DFT results

VMoN2 [P-6m2, no. 187] by DFT-PBE => cell volume per atom 9.4 A^3/atom
In5BN6 [P31m, no. 157] by DFT-r2SCAN => cell volume per atom 13.5 A^3/atom
ordered Mg0.5Zn0.5Te [P3m1, no. 156] by CHGNet 0.3.0 (machine-learned potential) => cell volume per atom 31.9 A^3/atom
ZnS [P3m1, no. 156] by SevenNet-0 (machine-learned potential) => cell volume per atom 20.2 A^3/atom; vs measured: ZnS (10-layer polytype, P63mc): volume = 19.76 Å³/atom (diffraction)